Calculated properties

When MgCdTe<sub>2</sub> (P-3m1) is calculated with r2SCAN-L, the computed energy gap is 0.00 eV.

We ran M11 on BaCaCdSb<sub>2</sub> (Cmc2<sub>1</sub>) (+1% uniaxial strain parallel to [100]) and found that its computed energy gap is 5.23 eV.

We ran DFT-HSE06 on WCo<sub>4</sub>Rh<sub>4</sub> (Cm) (-1% (100) biaxial strain) and found that its computed energy gap is 0.00 eV.

We ran TASK on Zn<sub>2</sub>In<sub>2</sub>As<sub>2</sub>SeS (Pm) (shear strain of +3.38% between the [100] and [010] directions) and found that its computed energy gap is 1.29 eV.

When Ca<sub>2</sub>Nb<sub>2</sub>O<sub>7</sub> (calcium pyroniobate) (C2/m) (+1% (001) biaxial strain) is calculated with DFT-HSE06, the computed energy gap is 5.66 eV. In the lab, unstrained Ca2Nb2O7 (phase not stated) shows a band gap of 4.3 eV (powder).

When VGe<sub>2</sub> (vanadium digermanide) (I4/mmm) is calculated with HISS, the computed energy gap is 0.00 eV.

We ran DFT-HSE06 on wolframite-type gallium tantalate and found that its computed energy gap is 5.15 eV. Experimentally, GaTaO4 (P2/c) has a band gap of 4.61 eV (powder, diffuse reflectance).

We ran WC on NiSb<sub>4</sub>Te<sub>7</sub> (P-3m1) (at 6 GPa) and found that its computed energy gap is 0.00 eV.

When MgCdY6In4 (P4/mmm) is calculated with MS-PBEl, the computed energy gap is 0.00 eV.

When Sr<sub>2</sub>SnSb<sub>2</sub> (Immm) (with the lattice vectors of Sr<sub>2</sub>SnBi<sub>2</sub>) is calculated with DFT-HSE06, the computed energy gap is 0.00 eV.

We ran DD-r2SCANH+SOC on Zr<sub>2</sub>Pt<sub>2</sub>GaBi (I-42d) and found that its computed energy gap is 1.18 eV.

When LuAu3As2 (C2/m) (at 5 GPa) is calculated with DFT-PBEsol, the computed energy gap is 0.00 eV.